Computed values

PBE+U gives rutile-type silicon dioxide a calculated min. direct gap of 5.037 eV. Measurements on it find an optical gap of 8.75 eV (single crystal, 290 K, optical absorption threshold).

GW (G₀W₀@PBE) gives Al2O3 in R3m a calculated min. direct gap of 6.359 eV. In the lab, Al2O3 (sapphire, R-3c) shows a band gap of 9.0 eV.

PBE0@PBE gives Hf3SnO8 in P3m1, no. 156 a calculated min. direct gap of 6.401 eV.

r2SCAN+D3(BJ) gives Bi2SSeTe in R3m, no. 160 (+1% (0001) biaxial strain) a calculated min. direct gap of 0.306 eV.

r²SCAN predicts that rock-salt ZnO in Fm-3m (-3% biaxial strain in the (110) plane, other dimensions held) has a calculated min. direct gap of 2.868 eV. As measured, unstrained ZnO (wurtzite, P63mc) has a band gap of 3.37 eV (bulk).

GGA-PBEsol gives an atomically thin sheet of NbSeSI2 a calculated min. direct gap of 1.426 eV.

AM05 gives Ca2Cs2Cl5Br in Cmmm, no. 65 a calculated min. direct gap of 5.197 eV.

HSE06@PBE predicts that Cd5MgTe6 in P3m1, no. 156 has a calculated min. direct gap of 1.697 eV.

GW (G₀W₀@PBE) predicts that SrFCl in P4/nmm, no. 129 has a calculated min. direct gap of 8.767 eV.

HSEsol predicts that CoVSi in F-43m, no. 216 has a calculated min. direct gap of 1.956 eV.

DFT-LDA predicts that In2PBr in P-6m2, no. 187 (in the In2PCl lattice) has a calculated min. direct gap of 0.521 eV.

r2SCAN+D3(BJ) predicts that AlBAs2 in P-6m2, no. 187 (remark: doubtful: the gap is so narrow that the bands may be crossed or inverted) has a calculated min. direct gap of 0.926 eV.

revTPSS predicts that AlGaIn2Sb4 in Pmm2, no. 25 has a calculated min. direct gap of 0.295 eV.

HSE03 predicts that ZrHfMg2O6 in P4/mmm, no. 123 has a calculated min. direct gap of 2.311 eV.

HSEsol predicts that SiSSe in P3m1, no. 156 has a calculated min. direct gap of 2.215 eV.

r²SCAN gives baddeleyite titania (under +1.5% shear between [001] and [010]) a calculated min. direct gap of 2.714 eV. As measured, unstrained TiO2 (anatase, I41/amd) has a smallest direct gap of 3.98 eV (experiment quoted from earlier work).

PBE+D3 predicts that matlockite-type PbFBr has a calculated min. direct gap of 2.595 eV.

PBE0@PBE predicts that hexagonal gallium(III) phosphide has a calculated min. direct gap of 2.695 eV. In experiments on GaP (P63mc), the band gap is 2.19 eV (nanostructure, film, 10 K, photoluminescence excitation).

HSE gives VNb2TaO10 in Pm, no. 6 (uniaxial strain ε = +1.2% along [010]) a calculated min. direct gap of 3.043 eV.

HSE06@PBE predicts that GaInY2O6 in R3, no. 146 (under +4.5% shear between [1-100] and [0001]) has a calculated min. direct gap of 4.578 eV.

HSEsol predicts that In3ScO6 in P-3m1, no. 164 has a calculated min. direct gap of 2.477 eV.

GGA-PBEsol predicts that YSc3AlN5 in Imm2 (-1.2% biaxial strain in the (010) plane) (remark: doubtful: the gap is so narrow that the bands may be crossed or inverted) has a calculated min. direct gap of 0.784 eV.

PBE+D3(BJ) gives In6Ga2Se5S3 in Pm (-1.6% biaxial strain in the (001) plane) a calculated min. direct gap of 0.861 eV.

GW (G₀W₀@PBE) predicts that GaBNP in P3m1, no. 156 has a calculated min. direct gap of 1.412 eV.